r²SCAN+rVV10 run on (C₆H₈N₂)(C₆I₂F₄) in P1̄, No. 2 finished: bandgap pressure coefficient αP = -129 meV/GPa, calculated change in band gap per unit volumetric strain = 1.59 eV, calculated direct band gap deformation potential ∂Eg,dir/∂ln V = 1.53 eV, bulk modulus B = 12.4 GPa
r²SCAN+U run on VO₂ in I4/m, No. 87 finished: bandgap pressure coefficient αP = -4.0 meV/GPa, calculated change in band gap per unit volumetric strain = 0.59 eV, calculated direct band gap deformation potential ∂Eg,dir/∂ln V = -0.63 eV, normalized volume derivative of the magnetic moment, (V/M)(dM/dV) = 0.47, bulk modulus B = 146 GPa; vs experiment: VO2 (monoclinic M1, P21/c): bulk modulus 213 GPa (300 K, high-pressure powder XRD)
DFT-r2SCAN run on SrTiO₃ in P2₁/m, No. 11 finished: bandgap pressure coefficient αP = 39.8 meV/GPa, calculated change in band gap per unit volumetric strain = -2.76 eV, bulk modulus B = 69.3 GPa; vs experiment: SrTiO3 (tausonite, Pm-3m): bulk modulus 176 GPa (powder, isothermal, static compression)
r²SCAN+rVV10 run on NdTeO3Br in P4/nmm (remark: 4f levels left out) finished: bandgap pressure coefficient αP = -23.6 meV/GPa, calculated change in band gap per unit volumetric strain = 0.99 eV, bulk modulus B = 42.1 GPa